crystal; space group; system; method; remark; IP [eV]; experiment
(11-20)-oriented 3R-ScCuO2 surface; -; film 4.8 angstroms in thickness; HSE06 hybrid DFT; -; 4.86; -
(1 0 0)-oriented CsAlCl4 surface; Pnma; film 11.6 angstroms in thickness; DFT (PBEsol); -; 7.22; -
Sn3O4; P2_1/c; two-dimensional (2D) nanosheet, 2 ML; HSE06+D3; -; 5.51; -
(0 1 0)-oriented LiSeAsS surface; Cm; film 13.2 angstroms in thickness; r2SCAN meta-GGA; -; 5.42; -
Na2ZnPH; P21/m; (100) surface, 6.0 Å film; r2SCAN+rVV10; -; 2.23; -
(0 1 0)-oriented Cd2HgS3 surface; Cmc2_1; film 10.8 angstroms in thickness; vdW-DF2; -; 6.00; -
MgZn4Se4Te; Imm2; (100) surface, 8.2 Å film; HSEsol; -; 6.03; -
(1 0 1)-oriented La2Pd2O5 surface; P4_2/m; film 8.5 angstroms in thickness; LAK; -; 4.76; -
BaNiAuP; P4/nmm; (101) surface, 3.7 Å film; DFT (PBEsol); -; 4.42; -
(0 1 0)-oriented InGaS2Se surface; Cm; film 5.7 angstroms in thickness; r2SCAN+SOC; -; 6.18; -
(1 1 0)-oriented Cd2SnO4 surface; C2/m; film 12.5 angstroms in thickness; DFT (PBEsol); -; 6.47; -
Mg3S2Se; Immm; (010) surface, 13.2 Å film; HISS; -; 5.89; -
GeI2; R-3m; two-dimensional (2D) nanosheet, 3 ML; DFT-LDA; -; 5.97; -
(0 1 0)-oriented In2AlAs2Sb surface; Cm; film 4.3 angstroms in thickness; HSE12; -; 5.70; -
(0 1 0)-oriented SrAgVTe3 surface; P2_1/m; film 8.4 angstroms in thickness; DFT (PBEsol); -; 4.17; -
Mn2CoO6; C2/m; two-dimensional (2D) nanosheet, 1L; r2SCAN meta-GGA; not the ground state; 8.45; -
ZnTe; F-43m; (110) surface, 12.8 Å film; DFT-LDA; -; 5.21; ionisation energy 5.76 eV ((110) face)
(1 0 0)-oriented Zn5SSe2Te2 surface; I-4m2; film 6.1 angstroms in thickness; r2SCAN meta-GGA; -; 5.39; -
(1 0 0)-oriented Cs2TeCl4Br2 surface; I4/mmm; film 7.5 angstroms in thickness; PBEsol+D3(BJ); -; 6.33; -
(0 1 0)-oriented SrZnO2 surface; Pnma; film 5.0 angstroms in thickness; HSE12; -; 5.09; -
(1 0 0)-oriented Li4OBr2 surface; I4/mmm; film 9.7 angstroms in thickness; r2SCAN+D3(BJ)-ATM; -; 5.89; -
Ag2BrI; P63mc; sheet, 1 layer; PBE0@PBE; doubtful; 7.18; -
(11-20)-oriented BeZnTe2 surface; P3m1; film 4.1 angstroms in thickness; HSE06 hybrid DFT; -; 6.33; -
(1 0 1)-oriented CdO surface; I4/m; film 10.4 angstroms in thickness; DFT-LDA; -; 5.95; -
(11-20)-oriented InGa4P4As surface; R3m; film 7.9 angstroms in thickness; SG4; -; 5.14; -
(0 1 0)-oriented MgHgZnS3 surface; Imm2; film 8.0 angstroms in thickness; HSEsol; -; 6.41; -
SrO3; Aea2; (100) surface, 17.6 Å film; r2SCAN meta-GGA; -; 4.31; -
(0 1 0)-oriented CsNa2F3 surface; Immm; film 4.6 angstroms in thickness; DFT-LDA; -; 6.56; -
ZrSn2Se6; R-3; two-dimensional (2D) nanosheet, 3 ML; rVV10; doubtful: the cells may differ in a second way, such as a distortion that only some of them made, so their differences needn't come from the stated change; 5.97; -
(10-10)-oriented Pb6STe5 surface; P-3m1; film 3.9 angstroms in thickness; vdW-DF-cx; -; 4.55; -
Sr2AuBi; -; (110) film, about 8 Å thick, with Sb for the outermost Bi; HSE12s+SOC; -; 3.04; -
(0 1 0)-oriented BiSO3F surface; P2_1/m; film 10.6 angstroms in thickness; r2SCAN meta-GGA; -; 6.53; -